Simulation summary

crystal; space group; observed; theory; shear elastic modulus [GPa]; E-modulus [GPa]; Poisson ratio; volumetric mass density [g/cc]; B [GPa]; universal anisotropy
CaSrBa2Sb2O; Immm, No. 71; -; r2SCAN+rVV10; 28.3; 70.0; 0.24; 5.00; 44.1; 0.54
potassium aurate; Cmcm, No. 63; KAuO2 (Pmmm): density 7.06 g/cm³ (X-ray powder diffraction); DFT (r2SCAN); 16.8; 43.6; 0.30; 5.84; 19.7; 7.7
Ir5ScY4; P4/mmm, No. 123; -; DFT (r2SCAN); 51.3; 138; 0.34; 11.8; 145; 0.40
Ir2Zr2La; I4/mmm, No. 139; -; DFT (r2SCAN); 32.1; 89.1; 0.39; 10.3; 132; 0.71
BiPtBa; P-6m2, No. 187; -; r2SCAN+rVV10; 20.3; 54.4; 0.34; 9.75; 51.2; 0.69
InRhDy; P-62m, No. 189; -; DFT (r2SCAN); 32.0; 87.4; 0.37; 10.1; 108; 0.46
Ga3AgZr2; Cm, No. 8; -; DFT (r2SCAN); 59.0; 152; 0.29; 7.73; 120; 1.2
Ir3NiLa2; R-3m, No. 166; -; DFT (r2SCAN); 55.6; 150; 0.35; 13.8; 167; 0.38
Sc4CoNi2Rh; R-3m; -; DFT (r2SCAN); 57.1; 146; 0.28; 5.96; 110; 0.02
Ni2YBaP2; P-3m1, No. 164; -; DFT (r2SCAN); 49.4; 127; 0.29; 5.82; 97.8; 0.09
ThCeSr2As4; P2/m, No. 10; -; r2SCAN+rVV10; 39.3; 97.8; 0.24; 6.09; 63.4; 0.69
Ni5ZrO10B2; Pmc2_1, No. 26; -; r2SCAN+U; 70.2; 185; 0.32; 5.27; 168; 0.67
Ta10Ge7; P-31m; -; DFT (r2SCAN); 98.6; 255; 0.29; 13.7; 204; 0.22
In3Au2CuLa3; P-62m, No. 189; -; DFT (r2SCAN); 28.9; 76.7; 0.33; 9.04; 72.3; 1.5
CuPtF6; P-1; -; DFT (r2SCAN); 18.2; 48.2; 0.32; 6.38; 42.3; 1.6
MnTaB3; Cmcm, No. 63; -; DFT (r2SCAN); 219; 515; 0.18; 10; 265; 0.07
CaBa2B2S6; C2/m, No. 12; -; DFT (r2SCAN); 18.4; 48.2; 0.31; 3.30; 40.4; 2.9
Ag2InSnS4; Pmn21; -; r2SCAN+rVV10; 11.8; 32.9; 0.39; 4.87; 47.6; 0.68
Ga4Ir5W; P4/mmm, No. 123; -; DFT (r2SCAN); 100; 267; 0.33; 16.8; 262; 0.58
Mn5ZnGa4; P4/mmm; -; DFT (r2SCAN); 57.9; 144; 0.24; 7.30; 91.9; 1.0
Hf3Ba2Se8; C2/m, No. 12; -; r2SCAN+rVV10; 13.4; 36.5; 0.37; 6.07; 45.0; 5.6
Sc2HfPd3Ge3; Amm2; -; DFT (r2SCAN); 55.4; 147; 0.33; 8.73; 141; 0.57
ZnRhBa2; R3m, No. 160; -; r2SCAN+rVV10; 5.5; 15.0; 0.37; 5.19; 16.2; 5.6
Sr2IrGa3; P63/mmc; -; DFT (r2SCAN); 44.2; 108; 0.22; 7.53; 59.8; 0.47
half-Heusler NiTbSb; -; -; DFT (r2SCAN); 61.6; 153; 0.24; 8.88; 99.4; 0.29
platinum; Fm-3m, No. 225; shear modulus 60.4 GPa (polycrystal), Young's modulus 168 GPa (isotropic), Poisson's ratio 0.397 (fcc, 298 K, annealed), density 21.4 g/cm³ (at STP), bulk modulus 278 GPa; DFT (r2SCAN); 50.1; 142; 0.41; 21.2; 272; 0.07
Al4PdIrSr2; Amm2, No. 38; -; DFT (r2SCAN); 36.5; 91.3; 0.25; 5.40; 57.6; 0.84
Co6Fe; C2/m, No. 12; -; DFT (r2SCAN); 110; 279; 0.27; 8.76; 204; 1.0
MnCoS3; P-1, No. 2; -; DFT (r2SCAN); 34.5; 86.3; 0.25; 4.24; 47.0; 2.4
VNbS5; P2_1/m, No. 11; -; r2SCAN+rVV10; 29.4; 70.9; 0.20; 3.82; 34.3; 2.0
Au3YCa2; Cmmm, No. 65; -; DFT (r2SCAN); 26.4; 69.8; 0.32; 9.04; 65.5; 0.03
CuSrF4; Cmc2_1, No. 36; -; DFT (r2SCAN); 26.1; 70.0; 0.34; 4.61; 69.5; 0.51